When ScRhSe (space group F-43m) is calculated with DFT-PBEsol (remark: without LO-TO splitting), the highest optical phonon frequency at Γ is 236 cm^-1. When MnSnAl (space group P42/mmc) is calculated with DFT-HSE06 (remark: doubtful; without LO-TO splitting), the highest optical phonon frequency at Γ is 294 cm^-1. We ran DFT-HSE06 on PtAg3 (space group No. 221) (uniaxially strained by +2% along [111]) (remark: doubtful: differences from other cells or methods may come from unequal k-meshes, smearings or other settings; without LO-TO splitting) and found that its highest optical phonon frequency at Γ is 172 cm^-1. When FeB-type LaSi (space group Pnma) is calculated with PET-OMAD-S (machine-learned potential) (remark: without LO-TO splitting), the highest optical phonon frequency at Γ is 313 cm^-1. We ran MACE-MPA-0 (machine-learned potential) on Sc2NiAl8 (space group P4/mmm) (remark: without LO-TO splitting) and found that its highest optical phonon frequency at Γ is 351 cm^-1. We ran MACE-MPA-0 (machine-learned potential) on WRu3 (space group Pmmn) (remark: without LO-TO splitting) and found that its highest optical phonon frequency at Γ is 186 cm^-1. When HfPt2Ga (space group No. 194) ((11-20) biaxial strain, ε∥ = +1.5%, ε⊥ = 0) is calculated with DFT-PBEsol (remark: without LO-TO splitting), the highest optical phonon frequency at Γ is 217 cm^-1. We ran DFT-r2SCAN on V3Al (space group No. 223) (uniaxially strained by -0.75% along [110]) (remark: doubtful: the cells may differ in a second way, such as a distortion that only some of them made, so their differences needn't come from the stated change; without LO-TO splitting) and found that its highest optical phonon frequency at Γ is 369 cm^-1. We ran r2SCAN+D3(BJ) on ZrTi2S2Se4 (space group P3m1) (remark: without LO-TO splitting) and found that its highest optical phonon frequency at Γ is 350 cm^-1. We ran DFT-r2SCAN on ordered Cd0.25Zn0.75Se0.25Te0.75 (space group No. 38) (remark: without LO-TO splitting) and found that its highest optical phonon frequency at Γ is 176 cm^-1. When calcium titanate-type MgAl2O4 (uniaxially strained by +1% along [001]) is calculated with r2SCAN+D3(BJ)-ATM (remark: without LO-TO splitting), the highest optical phonon frequency at Γ is 799 cm^-1. In the lab, unstrained MgAl2O4 (cubic spinel, Fd-3m) shows a highest zone-centre phonon of 768 cm⁻¹ (single crystal, confocal Raman). When hexagonal-diamond Ge (space group No. 194) (shear strain of +3% between the [0001] and [11-20] directions) is calculated with DFT-r2SCAN (remark: without LO-TO splitting), the highest optical phonon frequency at Γ is 295 cm^-1. Experimentally, unstrained Ge (4-layer polytype, P63/mmc) has a highest zone-centre phonon of 299 cm⁻¹ (powder, Raman). We ran MACE-MPA-0 (machine-learned potential) on Cd2Cu (space group No. 123) (remark: without LO-TO splitting) and found that its highest optical phonon frequency at Γ is 152 cm^-1. We ran DFT-HSE06 on PtIr2Cu3 (space group No. 187) (remark: without LO-TO splitting) and found that its highest optical phonon frequency at Γ is 228 cm^-1. We ran DFT-HSE06 on HfRuTiSi2 (space group I-4m2) (on the lattice of HfRuNiSi2) (remark: without LO-TO splitting) and found that its highest optical phonon frequency at Γ is 664 cm^-1. When MgAgCl3 (space group No. 148) is calculated with r2SCAN+D3(BJ)-ATM (remark: without LO-TO splitting), the highest optical phonon frequency at Γ is 298 cm^-1.